Calculated properties

inverse Heusler Fe2CoSi, (001) in-plane biaxial strain of -0.75%; r²SCAN; cell volume per atom 10.7 A^3/atom
tetragonal MnFeSe2 (#115); LDA; cell volume per atom 16.7 A^3/atom
Zr2InC (R3m); r2SCAN+rVV10; enthalpy of formation -0.85 eV atom⁻¹
LaCN2F (P21/m); revM06; calculated bandgap 5.97 eV
trigonal Mo2Ru3Ni (#156), [11-20], [1-100] shear strain component = +0.75%; r²SCAN; average nearest-neighbor distance ⟨d_NN⟩ 2.630 Å; shortest Ru–neighbor distance in the first coordination shell 2.569 Å; maximum first-shell Ru–neighbour separation r_max 2.740 Å
tetragonal Rh2PdAl (#123), in the Rh2CuAl lattice; WC; electronic density of states near the Fermi level (within about 0.2 eV) 0.870 states/eV per atom; mean carrier speed at the Fermi energy 3.149 10⁵ m/s
orthorhombic Sr2Ru4Ge2AsP (#38), (100) in-plane biaxial strain of +2%; r²SCAN; length of lattice vector a 5.915 Å; cell length b 6.077 Å; lattice parameter c 10.84 Å; crystal density 7.082 g/cm^3; average nearest-neighbor distance ⟨d_NN⟩ 2.547 Å; shortest Ge–neighbor distance in the first coordination shell 2.431 Å
Rb2CaCd2O4 (C2/m); PBEsol (remark: without LO-TO splitting); highest Γ-point phonon frequency 500 cm^-1
orthorhombic Y2Pd2CdHgGe4 (#21); PET-OMat-S (machine-learned potential); highest Gamma-point phonon wavenumber of the calculated cell 262.3 cm^-1
monoclinic TiCr5 (#12), (010) in-plane biaxial strain of -1.6%; r²SCAN; lowest zone-center optical phonon frequency (negative if imaginary) 221.6 cm^-1
Ag2SbS3 (Imm2); PBEsol (remark: without LO-TO splitting); highest Γ-point phonon frequency 322 cm^-1
cubic BSb (boron antimonide) (#216); PBEsol; cell volume per atom 17.9 A^3/atom
rhombohedral Ca3W2O9 (#166); PET-MAD-S 1.6+D3(BJ) (machine-learned potential); single-crystal elastic constant C44 32.94 GPa; Voigt-Reuss-Hill Poisson ratio ν_VRH 0.315
AlInSi2O7 (C2); SG4; harmonic average of the effective mass of holes over crystal directions 2.280 mₑ
BeZn3Te3S (Cm); PBEsol; relative permittivity ε_r (electronic contribution, averaged over directions) 8.155; directionally averaged long-wavelength refractive index 2.856
tetragonal NbNiPd (#107); PBEsol (remark: doubtful: differences from other cells or methods may come from unequal k-meshes, smearings or other settings; without LO-TO splitting); highest Γ-point phonon frequency 219 cm^-1
hexagonal gallium telluride (#194); r2SCAN+D3(BJ) (remark: without LO-TO splitting); highest Γ-point phonon frequency 288 cm^-1; vs measured: GaTe (P63/mmc): highest zone-centre phonon 287 cm⁻¹ (by Raman spectroscopy, on a film)
tetragonal ZrCuGa2 (#129); r²SCAN (remark: without LO-TO splitting); highest Γ-point phonon frequency 253 cm^-1
Ba3OS2 (P-3m1); r²SCAN; conduction-band effective mass 0.47 mₑ
hafnon (hafnium silicate), (100) in-plane biaxial strain of +2%; r2SCAN+SOC; cell volume per atom 11.1 A^3/atom; vs measured: unstrained HfSiO4 (I41/amd): volume 10.73 Å³/atom (diffraction)
chalcopyrite copper gallium diselenide; r²SCAN; enthalpy of formation -0.58 eV atom⁻¹; vs measured: formation enthalpy -316.6 kJ/mol
FeB-type hafnium monosilicide, (100) in-plane biaxial strain of +1%; r²SCAN (remark: without LO-TO splitting); highest Γ-point phonon frequency 397 cm^-1
monoclinic Sr2GeO4 (strontium orthogermanate) (#11), at a pressure of 2 GPa; WC; cell volume per atom 15.0 A^3/atom
MgMoN2 (P63/mmc), +1% biaxial strain in the (0001) plane; PBEsol; cell volume per atom 9.7 A^3/atom; vs measured: unstrained MgMoN2 (P63/mmc): volume 9.68 Å³/atom (298 K, diffraction)
trigonal MgHg2ZnTe4 (#156), [11-20], [0001] shear strain component = +1.12%; optB88-vdW; strain-induced change in total energy 0.111 meV/atom; σ_shear 0.104 GPa
cubic HfO2 (hafnium oxide) (#205), in the PtO2 lattice; vdW-DF3-opt2; highest Gamma-point phonon wavenumber of the calculated cell 812.5 cm^-1
cubic Sr2ScRuO6 (#225); rMS-RPBEl (remark: not the ground state); enthalpy of formation -2.34 eV atom⁻¹
hexagonal BaLaZn4 (#191); HSE12s; electronic density of states near the Fermi level (within about 0.2 eV) 0.836 states/eV per atom
tetragonal Hf3Mo2Pd (#123), in the Nb3Mo2Pd lattice; PBEsol; phonon contribution to the basal-plane electrical resistivity at room temperature 17.85 uOhm cm; ρ_c (phonon-limited, 300 K) 26.55 uOhm cm; λ 0.518; electronic mean free path at room temperature 5.104 nm
Zr3HfN2 (Amm2); r²SCAN (remark: doubtful); λ 0.441; electronic mean free path at room temperature 5.410 nm
rhombohedral LiAlPb2O6 (#146); r2SCAN-L; calculated bandgap 1.03 eV
monoclinic HfZr3SeTe7 (#6); SOGGA (remark: doubtful: it includes the strain energy of another functional's geometry); enthalpy of formation -0.88 eV atom⁻¹